According to PBEsol, A15 Mo3Ga (space group Pm-3n) (remark: without LO-TO splitting) has an ω_max(Γ) of 294 cm⁻¹.
According to PBEsol, cubic potassium antimonide (remark: without LO-TO splitting) has an ω_max(Γ) of 119 cm⁻¹.
According to PBEsol, α-boron (space group R-3m) (biaxially strained by -2.4% in the (10-10) plane) (remark: without LO-TO splitting) has an ω_max(Γ) of 1254 cm⁻¹.
According to rev-vdW-DF2, LiGa2Sn (space group Fm-3m) (in the unit cell of LiAg2Sn) (remark: without LO-TO splitting) has an ω_max(Γ) of 244 cm⁻¹.
Experiment gives CaO (Fm-3m) a highest zone-centre phonon of 311 cm⁻¹. At the PET-OMAD-S (machine-learned potential) level, B1 calcia (remark: without LO-TO splitting) shows an ω_max(Γ) of 269 cm⁻¹.
At the PBEsol level, CdBeSSe (space group P3m1) (remark: without LO-TO splitting) shows an ω_max(Γ) of 514 cm⁻¹.
According to PBEsol, ScAg2Mg (space group Fm-3m) (remark: without LO-TO splitting) has an ω_max(Γ) of 242 cm⁻¹.
According to PBEsol, GaBAs2 (space group R3m) (ε_[0001] = +1.5%, uniaxial) (remark: without LO-TO splitting) has an ω_max(Γ) of 623 cm⁻¹.
In the lab, GaAs (F-43m) shows a highest zone-centre phonon of 269 cm⁻¹ (far-infrared ellipsometry). According to PBEsol, cubic gallium(III) arsenide (remark: without LO-TO splitting) has an ω_max(Γ) of 268 cm⁻¹.
According to SevenNet-l3i5 (machine-learned potential), RuCuAl4 (space group I422) (remark: without LO-TO splitting) has an ω_max(Γ) of 354 cm⁻¹.
At the PBEsol level, Cs2HfI6 (space group Fm-3m) (remark: without LO-TO splitting) shows an ω_max(Γ) of 151 cm⁻¹.
In the lab, unstrained BN (zinc blende (cubic), F-43m) shows a highest zone-centre phonon of 1056 cm⁻¹ (Raman scattering). At the PBE+D3(BJ) level, boron nitride (space group F-43m) (biaxially strained by -4.5% in the (001) plane) (remark: without LO-TO splitting) shows an ω_max(Γ) of 1144 cm⁻¹.